DFT results

| compound | space group | observed | functional | V/N [Å³ per atom] |
|---|---|---|---|---|
| Rb2KCrF6 | Fm-3m | volume 17.14 Å³/atom (diffraction) | r2SCAN meta-GGA | 17.1 |
| D022 VPt3 | I4/mmm | volume 14.58 Å³/atom (diffraction) | DFT (PBE) | 15.0 |
| Al1 O3 Y1 | R-3c | Al1 O3 Y1 (P63/mmc): volume 12.34 Å³/atom (diffraction) | PET-OMAD-S (machine-learned potential) | 10.1 |
| Au1 Cu1 | P-6m2 | Au1 Cu1 (P4/mmm): volume 14.39 Å³/atom (diffraction) | DFT (PBE) | 15.3 |
| C | Ia-3 | C (Fd-3m): volume 5.67 Å³/atom (293 K, diffraction) | non-SCC DFTB+LJ (tight binding) | 5.9 |
| Al1 Ga1 O6 Sc2 | Cm | - | r2SCAN meta-GGA | 11.0 |
| phenacite-type Ge3N4 | - | - | PET-OMat-S (machine-learned potential) | 12.7 |
| Al4 Ni1 Rh1 Ru2 | Cmmm | - | PET-OMat-S (machine-learned potential) | 13.2 |
| C1 Na1 | Immm | volume 18.05 Å³/atom (diffraction) | PBE+D3(BJ) | 17.4 |
| HfTi3 | Pmmm | - | PET-MAD-S 1.6 (machine-learned potential) | 18.9 |
| V6Bi3Sb | R3m | - | r2SCAN meta-GGA | 18.7 |
| Pt1 S1 Se7 Sn3 | Cm | - | DFT (PBEsol) | 25.4 |
| Cs2 F6 Ti1 | P-3m1 | volume 18.59 Å³/atom (295 K, diffraction) | DFT (PBEsol) | 18.2 |
| Si3Ge | P-4m2 | - | DFT (PBEsol) | 20.8 |
| rutile VO2 | - | volume 9.77 Å³/atom (diffraction) | DFT (PBE) | 9.9 |
| Co2 Si2 Zr1 | I4/mmm | - | DFT-LDA | 12.8 |
| BaCaTi2O6 | P4/mmm | - | DFT (PBEsol) | 12.0 |
| Mg2CdZnO4 | P4mm | - | MACE-MPA-0 (machine-learned potential) | 11.1 |
| Na2 Pt1 | P63/mmc | - | PET-OMat-S (machine-learned potential) | 21.7 |
| Ag1 Co4 Cu1 Na2 O8 | P-1 | - | PET-OMAD-S (machine-learned potential) | 9.6 |
| Se | C2 | Se (P21/c): volume 30.28 Å³/atom (diffraction) | PET-OMAD-S+D3(BJ) (machine-learned potential) | 22.4 |
| Mg4 N8 Si3 Sn1 | R3m | - | r2SCAN meta-GGA | 11.5 |
| Sr7Mg | P-6m2 | - | PET-OMat-S (machine-learned potential) | 50.0 |
| wurtzite HgS | - | HgS (F-43m): volume 25.05 Å³/atom (diffraction) | PET-OMat-S (machine-learned potential) | 27.0 |